## tetragonal O5 Sb1 Ta1 [No. 107]
DFT-PBE results
remark: doubtful: it includes the strain energy of another functional's geometry
enthalpy of formation: -1.90 eV atom⁻¹

## hexagonal Se4 Ta1 V1 [No. 187]
DFT-PBEsol results
remark: doubtful: it includes the strain energy of another functional's geometry
enthalpy of formation: -0.75 eV atom⁻¹

## orthorhombic F4 Na1 P1 [No. 63]
DFT-PBEsol results
enthalpy of formation: -2.43 eV atom⁻¹

## hexagonal FeTe [No. 194], started as P63/mmc
LAK results
remark: doubtful: it includes the strain energy of another functional's geometry
enthalpy of formation: 0.44 eV atom⁻¹

## monoclinic Cd6 Se1 Te6 Zn1 [No. 8]
DFT-PBE results
enthalpy of formation: -0.48 eV atom⁻¹

## tetragonal Ba1 Hf1 O2 S1 [No. 123]
DFT-r2SCAN results
enthalpy of formation: -3.05 eV atom⁻¹

## monoclinic La1 O6 Pb2 Ta1 [No. 12]
DFT-PBE results
remark: doubtful: it includes the strain energy of another functional's geometry
enthalpy of formation: -2.35 eV atom⁻¹

## cubic Pt1 Si1 Ta1 [No. 216]
DFT-PBEsol results
enthalpy of formation: -0.34 eV atom⁻¹

## cubic perovskite SrSnO3
PBE+D3(BJ) results
remark: doubtful: it includes the strain energy of another functional's geometry
enthalpy of formation: -2.28 eV atom⁻¹

## Cu2Ru2AsSb [P4mm]
DFT-PBE results
enthalpy of formation: -0.05 eV atom⁻¹

## tetragonal As3 In3 Mg2 [No. 99]
DFT-PBEsol results
enthalpy of formation: -0.02 eV atom⁻¹

## monoclinic Au1 Br4 In1 [No. 12]
DFT (LDA) results
remark: doubtful: it includes the strain energy of another functional's geometry
enthalpy of formation: -0.73 eV atom⁻¹

## trigonal Mo2 S1 Se1 Te2 [No. 156]
rev-vdW-DF2 results
enthalpy of formation: -0.51 eV atom⁻¹

## NiSn3P4 [I-42m]
MACE-MPA-0 (machine-learned potential) results
enthalpy of formation: -0.12 eV atom⁻¹

## Sr2HfZrO6 [Fm-3m]
DFT-PBEsol results
enthalpy of formation: -3.38 eV atom⁻¹

## orthorhombic Al8 Cu3 Pt1 [No. 21]
DFT-PBE results
enthalpy of formation: -0.30 eV atom⁻¹

## tetragonal Ge3 La1 Rh1 [No. 107]
PBE+SOC results
remark: doubtful: it includes the strain energy of another functional's geometry
enthalpy of formation: -0.76 eV atom⁻¹

## orthorhombic Al1 As3 Bi1 Ga3 [No. 38]
PET-OMAD-S+D3(BJ) (machine-learned potential) results
enthalpy of formation: -0.15 eV atom⁻¹

## trigonal Al1 N3 Sc1 Y1 [No. 156]
DFT-PBE results
enthalpy of formation: -1.46 eV atom⁻¹

## orthorhombic Mo1 O9 W2 [No. 65]
DFT (LDA) results
remark: doubtful: it includes the strain energy of another functional's geometry
enthalpy of formation: -2.39 eV atom⁻¹

## hexagonal C1 S1 Tl2 V1 [No. 187]
DFT-PBE results
enthalpy of formation: 0.28 eV atom⁻¹

## hexagonal Cu1 Ni1 [No. 194]
DFT-PBEsol results
enthalpy of formation: 0.02 eV atom⁻¹

## monoclinic F11 I2 Ta2 [No. 5]
DFT (LDA) results
remark: doubtful: it includes the strain energy of another functional's geometry
enthalpy of formation: -2.92 eV atom⁻¹

## monoclinic O4 Ti1 Zr1 [No. 11]
RPBE results
remark: doubtful: it relaxed to a cell whose proportions differ from the given one's by over 8%
enthalpy of formation: -3.08 eV atom⁻¹
experiment: O4 Ti1 Zr1 (Pbcn): formation enthalpy = -2024.1 kJ/mol (298 K)

## Ag12Sn3Sb [Pmm2]
PET-OMat-S (machine-learned potential) results
enthalpy of formation: -0.02 eV atom⁻¹

## cubic Li1 Si1 [No. 227]
DFT-PBEsol results
enthalpy of formation: 0.03 eV atom⁻¹
experiment: Li1 Si1 (I41/a): formation enthalpy = -36.61 kJ/mol (powder, 298 K)

## Cd6S2SeTe3 [Cm]
BLYP results
remark: doubtful: it includes the strain energy of another functional's geometry
enthalpy of formation: -0.49 eV atom⁻¹

## orthorhombic Cd4 Hg1 S5 [No. 44]
WC results
remark: doubtful: it includes the strain energy of another functional's geometry
enthalpy of formation: -0.55 eV atom⁻¹

## trigonal C6 Hf1 Nb3 Si2 [No. 156]
DFT-r2SCAN results
enthalpy of formation: -0.14 eV atom⁻¹

## trigonal Hg1 S2 Zn1 [No. 156]
optB88-vdW results
enthalpy of formation: -0.61 eV atom⁻¹

## cubic Co1 Ti1 [No. 221]
optB86b-vdW results
enthalpy of formation: -0.42 eV atom⁻¹
experiment: formation enthalpy = -82.6 kJ/mol, or -0.428 eV/atom (298 K, direct synthesis calorimetry)

## tetragonal La1 O6 Rb1 Zr2 [No. 123]
DFT-PBE results
enthalpy of formation: -3.19 eV atom⁻¹